First-principles data

compound, space group, system, functional, formation energy [eV/atom], experiment
tetragonal LiAgH2, P4_2/mcm, -, r²SCAN+rVV10, -0.02, -
Ni2TiIn, Fm-3m, -, r2SCAN, -0.37, "formation enthalpy = -114 kJ/mol, or -0.2954 eV/atom (298 K, direct reaction calorimetry)"
cubic VIrBe2, F-43m, -, r2SCAN, -0.44, -
hexagonal Sc6CoSn2, P-62m, -, PBE, -0.48, -
orthorhombic Li2CoBr4, Cmmm, -, r²SCAN+U, -1.29, -
tetragonal Ca2EuMg2, P4_2/mnm, -, PBE, -0.07, -
orthorhombic Lu(NO2)2Cl, Pmc2_1, spin-unpolarized, r2SCAN, -1.18, -
hexagonal Na2CdSn, P6_3/mmc, -, r²SCAN+rVV10, -0.27, -
trigonal CrTiTe2, P-3m1, -, r2SCAN, -0.54, -
triclinic SiPNCl6, P-1, -, r²SCAN+rVV10, -1.07, -
CuScMoCl7, P-1, -, r²SCAN+rVV10, -1.62, -
SiNH, Iba2, -, r2SCAN, -0.74, -
orthorhombic lithium chromite, Pmmn, -, r²SCAN+U, -2.37, -
rhombohedral UTi2Ta2N5, R-3m, -, r2SCAN, -1.59, -
tetragonal RbCaCl2F, P4/mmm, -, r2SCAN, -2.96, -
Hf7Ti2Se, P-6m2, -, r2SCAN, -0.23, -
monoclinic silver vanadium oxide, Cm, -, r2SCAN, -2.08, -
La2NiNpO6, P21/c, -, r2SCAN, -3.10, -
triclinic Cr2VO7, P-1, -, r²SCAN+U, -2.06, -
orthorhombic KLu2F7, Cmmm, -, r2SCAN, -4.12, -
Hf4Re5Be3, P63/mmc, -, r2SCAN, -0.33, -
Ra2LuNbO6, P63mc, -, r2SCAN, -3.25, -
trigonal BaCoON, P3_1, -, r²SCAN+rVV10, -1.24, -
Ta3Ni2SiC, Fd-3m, -, r2SCAN, -0.63, -
monoclinic AgAsSeS, Pc, -, r2SCAN, -0.14, -
tetragonal ScIr2Ga, I4/mmm, -, PBE, -0.76, -
tetragonal Cu2ZnCl4, I-42m, -, r2SCAN, -0.91, -
tetragonal KAgSe, P4/nmm, -, r2SCAN, -0.80, -
orthorhombic GdScWO6, Pna2_1, -, PBE0, -3.09, -
triclinic CuNi(OH)6, P1, -, r²SCAN+U+rVV10, -0.96, -
tetragonal CrCl, I-4m2, -, r2SCAN, -0.58, -
monoclinic Ba2BiScO6, C2/m, -, PBE, -2.41, -